trigonal ordered Si1.5Sn0.5C [P3m1] | SevenNet-0 (machine-learned potential) | energy of formation: 0.55 eV/atom
Sn3SbAs2 [Immm] | DFT-PBE (remark: doubtful: the cell and its end members may not have kept one structure) | energy of mixing from SnAs and SnSb in the Fm-3m structure: 17.02 meV/atom
orthorhombic ZrTi3N4Cl4 [Cmm2], 2D form, number of layers: 1 | DFT (LDA) (remark: doubtful) | electron affinity: 6.02 eV
hcp Pb [P63/mmc] | DFT (LDA) | volume: 28.7 Å³/atom; vs expt.: volume = 29.31 Å³/atom (diffraction)
trigonal ordered Ge0.25Si0.75 [P3m1], substitutional aluminum impurity at the germanium site, biaxial ε∥ = -1.5% on (0001), doping level 1/9 | PW91 (remark: doubtful: it includes the strain energy of another functional's geometry) | substitution energy: 0.52 eV
KAs4O6Cl [P6/mmm], Si substituting for As, 1 in 12 | DFT-PBE | net spin moment of the cell: 1 μB | largest spin moment on one atom: 0.264 μB
Al5P2As3 [R3m], (11-20) surface, 8.0 Å film | HSEsol | electron affinity: 4.12 eV
orthorhombic Au3Ag3Sn2 [Amm2] | DFT-PBE | lattice constant a: 4.876 Å | lattice constant b: 6.147 Å | lattice constant c: 10.43 Å
monoclinic Ag2ZnSnO4 [C2/m] | DFT-PBE | energy of formation: -1.03 eV/atom
monoclinic LaPt3Si [Pm], neutral lanthanum vacancy, cell size N_atoms = 30 | DFT-PBEsol | density of states within about 0.4 eV of the Fermi level: 0.392 states/eV per atom
tetragonal CdSc2Se4 [P-42m] | DFT-PBE | static permittivity: 10.3
orthorhombic ordered AlSb0.875As0.125 [Fmm2] | PET-OMAD-S (machine-learned potential) | bulk modulus: 53 GPa
tetragonal BiSc2InN4 [P4/mmm], neutral nitrogen vacancy (next to 2 In and 4 Sc), cell size N_atoms = 32 | DFT-PBEsol | mean outward shift of the defect site's first shell of neighbours: 0.047 Å | largest shift of a host atom: 0.261 Å
monoclinic Pb4Hf3ZrS12 [Pm] | DFT-PBE | calculated band gap: 0.98 eV
tetragonal LaIrSi3 (100) [I4mm], 6.4 Å thick film | PBEsol+SOC (remark: doubtful) | density of states within about 0.2 eV of the Fermi level: 0.370 states/eV per atom
K3TaNb2O9 [Amm2], neutral Nb vacancy, 30-atom cell | DFT-PBEsol (remark: doubtful: the moment doesn't fit the electron count, so bands are partly filled on this k-mesh) | net spin moment of the cell: 2.898 μB | largest spin moment on one atom: 0.817 μB